Computed values

Task: estimate the r2SCAN+rVV10 result for Cs2LiScBr6 (space group P-3m1).
Answer: volume per atom 31.7 Å³/atom

Q: What does r2SCAN meta-GGA give for orthorhombic intermetallic Y3Rh2Cu2Zn4 (space group Immm, No. 71)?
A: The volume per atom is 17.8 Å³/atom.

Task: estimate the r2SCAN+rVV10 result for BaRh2B2 (space group I4/mmm).
Answer: volume per atom 17.3 Å³/atom
Experimentally, it has a volume of 17.24 Å³/atom (diffraction).

Task: estimate the r2SCAN+D4 result for orthorhombic niobium dioxide bromide (space group Pbcm, No. 57).
Answer: volume per atom 17.6 Å³/atom